Computed values

In2Al3P2As3 (Cm), Hg substituting for Al (next to 1 As and 3 P), 1 in 15 by r2SCAN => length of lattice vector a 13.53 angstrom, b-axis length 4.084 angstrom, c-axis lattice parameter 9.990 angstrom, average distance from the dopant site to its 4 nearest neighbors 2.572 angstrom, per-atom volume change ΔV/V$_0$ 0.780 %
tetragonal Ca$_5$Au$_4$In (#123) by PBEsol => length of lattice vector a 3.552 angstrom, c-axis lattice parameter 18.70 angstrom, crystal density 7.763 g/cm³, ⟨d$_{NN}$⟩ 3.104 angstrom, separation of the closest pair of atoms 3.071 angstrom
cubic YB$_6$ (#221), Sn on the Y site, 1 in 8 by r2SCAN => length of lattice vector a 4.101 angstrom, average distance from the dopant site to its 24 nearest neighbors 3.025 angstrom, per-atom volume change ΔV/V$_0$ 0.921 %
tetragonal MnZn$_3$Te$_4$ (#111) by PBEsol => length of lattice vector a 6.103 angstrom, c-axis lattice parameter 6.080 angstrom
tetragonal Fe$_2$CoPt$_3$ (#123), Ni on the Fe site (site 2 of 2), 25% Ni by r2SCAN => length of lattice vector a 2.702 angstrom, c-axis lattice parameter 22.34 angstrom, average distance from the dopant site to its 12 nearest neighbors 2.659 angstrom, per-atom volume change ΔV/V$_0$ -0.863 %
orthorhombic Mg$_5$Pt$_6$Al (#71), Au on the Pt site (13-fold site), 1 in 12 by r2SCAN => length of lattice vector a 4.177 angstrom, b-axis length 7.113 angstrom, c-axis lattice parameter 12.41 angstrom, average distance from the dopant site to its 13 nearest neighbors 2.863 angstrom, per-atom volume change ΔV/V$_0$ 0.963 %
cubic MgZrRuRh (#216), Fe on the Rh site, 1 in 8 by PBEsol => length of lattice vector a 6.311 angstrom, average distance from the dopant site to its 8 nearest neighbors 2.729 angstrom, per-atom volume change ΔV/V$_0$ -0.267 %
monoclinic MnFe$_4$Pt$_3$Ni$_2$ (#12), Cu on the Ni site, 1 in 6 by r2SCAN => length of lattice vector a 8.276 angstrom, b-axis length 3.776 angstrom, c-axis lattice parameter 8.444 angstrom, average distance from the dopant site to its 12 nearest neighbors 2.642 angstrom, per-atom volume change ΔV/V$_0$ 0.234 %
cubic Bi$_{12}$SnO$_{20}$ (#197), Se on the O site (3-fold site), 1 in 20 by r2SCAN => length of lattice vector a 10.41 angstrom, average distance from the dopant site to its 3 nearest neighbors 2.840 angstrom, per-atom volume change ΔV/V$_0$ 4.202 %
tetragonal La$_8$SiBi$_5$ (#82) by r2SCAN => length of lattice vector a 9.762 angstrom, c-axis lattice parameter 9.862 angstrom
monoclinic Hf$_3$Zr$_3$CN$_3$ (#8), Bi on the Hf site (next to 3 N), 1 in 9 by r2SCAN => length of lattice vector a 5.643 angstrom, b-axis length 3.258 angstrom, c-axis lattice parameter 16.23 angstrom, average distance from the dopant site to its 3 nearest neighbors 2.919 angstrom, per-atom volume change ΔV/V$_0$ 2.681 %
Na2AcYS4 (P2/m), P substituting for S (next to 2 Ac, 3 Na and 1 Y), 1 in 16 by r2SCAN => length of lattice vector a 7.104 angstrom, b-axis length 4.155 angstrom, c-axis lattice parameter 7.263 angstrom, average distance from the dopant site to its 6 nearest neighbors 2.974 angstrom, per-atom volume change ΔV/V$_0$ 0.627 %
CuMoO$_4$-III, Ru on the Mo site, 1 in 4 by r2SCAN (remark: not the ground state; doubtful) => length of lattice vector a 4.653 angstrom, b-axis length 4.828 angstrom, c-axis lattice parameter 5.842 angstrom, average distance from the dopant site to its 6 nearest neighbors 1.931 angstrom, per-atom volume change ΔV/V$_0$ -2.493 %
rhombohedral Ti$_5$Al$_2$C$_3$ (#166), Sn on the Ti site (site 3 of 3), 1 in 20 by r2SCAN => length of lattice vector a 3.071 angstrom, c-axis lattice parameter 48.71 angstrom, average distance from the dopant site to its 3 nearest neighbors 2.306 angstrom, per-atom volume change ΔV/V$_0$ 0.877 %
1T-VS$_2$ (#164) by r2SCAN+D3(BJ) => length of lattice vector a 3.248 angstrom, c-axis lattice parameter 5.701 angstrom [experiment: a = 3.23 Å]
tetragonal Mn$_2$FeGa (#123) by PBEsol => length of lattice vector a 3.816 angstrom, c-axis lattice parameter 3.182 angstrom
trigonal Cs$_2$ScCoBr$_6$ (#164) by r2SCAN => length of lattice vector a 7.716 angstrom, c-axis lattice parameter 6.205 angstrom, crystal density 4.407 g/cm³, ⟨d$_{NN}$⟩ 2.889 angstrom, separation of the closest pair of atoms 2.647 angstrom
rhombohedral Pd$_5$In (#155), Au on the Pd site (next to 2 In and 10 Pd), 1 in 20 by r2SCAN => length of lattice vector a 4.846 angstrom, c-axis lattice parameter 13.93 angstrom, average distance from the dopant site to its 12 nearest neighbors 2.829 angstrom, per-atom volume change ΔV/V$_0$ 0.725 %
tetragonal BaCaCuBiO$_5$ (#99) by r2SCAN => length of lattice vector a 4.003 angstrom, c-axis lattice parameter 8.588 angstrom
monoclinic Hf$_6$CuZn$_5$ (#12) by r2SCAN => length of lattice vector a 8.005 angstrom, b-axis length 13.89 angstrom, c-axis lattice parameter 4.633 angstrom
cubic V$_2$Pd (#227), Cd on the Pd site, 1 in 8 by r2SCAN => length of lattice vector a 6.924 angstrom, average distance from the dopant site to its 16 nearest neighbors 2.927 angstrom, per-atom volume change ΔV/V$_0$ 1.440 %
SnAl4O7 (Pmn21), Se substituting for O (site 4 of 4), 1 in 28 by HSE06 => length of lattice vector a 12.76 angstrom, b-axis length 5.237 angstrom, c-axis lattice parameter 5.146 angstrom, average distance from the dopant site to its 3 nearest neighbors 2.337 angstrom, per-atom volume change ΔV/V$_0$ 4.303 %
triclinic CuZn$_3$InS$_5$ (#1), Ag on the Zn site (site 6 of 6), 1 in 12 by r2SCAN => length of lattice vector a 6.343 angstrom, b-axis length 6.684 angstrom, c-axis lattice parameter 10.19 angstrom, average distance from the dopant site to its 4 nearest neighbors 2.503 angstrom, per-atom volume change ΔV/V$_0$ 0.948 %
orthorhombic Hf$_2$WIrO$_8$ (#65) by r2SCAN => length of lattice vector a 6.643 angstrom, b-axis length 6.667 angstrom, c-axis lattice parameter 6.430 angstrom
Ba2LaRuO6 (P-1), Zr substituting for La, 1 in 4 by r2SCAN (remark: not the ground state) => length of lattice vector a 6.002 angstrom, b-axis length 5.982 angstrom, c-axis lattice parameter 5.998 angstrom, average distance from the dopant site to its 6 nearest neighbors 2.133 angstrom, per-atom volume change ΔV/V$_0$ -2.831 %
LiNbO3-type LiTaO$_3$, Bi on the Li site, 12.5% Bi by r2SCAN => length of lattice vector a 5.282 angstrom, c-axis lattice parameter 13.78 angstrom, average distance from the dopant site to its 6 nearest neighbors 2.388 angstrom, per-atom volume change ΔV/V$_0$ 5.571 %
Mg2Pt9Ag (P4/mmm), Sn substituting for Mg, 1 in 8 by r2SCAN => length of lattice vector a 3.947 angstrom, c-axis lattice parameter 11.87 angstrom, average distance from the dopant site to its 12 nearest neighbors 2.808 angstrom, per-atom volume change ΔV/V$_0$ 0.633 %
trigonal Co$_2$AgCu$_2$ (#156), Zn on the Co site (site 4 of 4), 8.33% Zn by PBEsol => length of lattice vector a 2.592 angstrom, c-axis lattice parameter 21.02 angstrom, average distance from the dopant site to its 12 nearest neighbors 2.567 angstrom, per-atom volume change ΔV/V$_0$ 0.636 %
wadsleyite (Mg2SiO4) (Imma) by HSE06 => length of lattice vector a 5.698 angstrom, b-axis length 11.43 angstrom, c-axis lattice parameter 8.258 angstrom [experiment: a = 5.694, b = 11.46, c = 8.256 Å (diffraction, on the paper's own axes)]
tetragonal CuSO$_4$ (#112) by PBEsol => length of lattice vector a 4.695 angstrom, c-axis lattice parameter 7.171 angstrom
monoclinic Ni$_2$AgSn$_4$ (#12) by r2SCAN => length of lattice vector a 7.347 angstrom, b-axis length 4.246 angstrom, c-axis lattice parameter 9.248 angstrom, crystal density 8.357 g/cm³, ⟨d$_{NN}$⟩ 2.637 angstrom, average distance from Ag to its 8 nearest neighbors 2.850 angstrom
tetragonal LaRhAl$_4$Si$_2$ (#123), In on the Al site, 1 in 16 by r2SCAN => length of lattice vector a 4.265 angstrom, c-axis lattice parameter 8.091 angstrom, average distance from the dopant site to its 9 nearest neighbors 2.848 angstrom, per-atom volume change ΔV/V$_0$ 1.393 %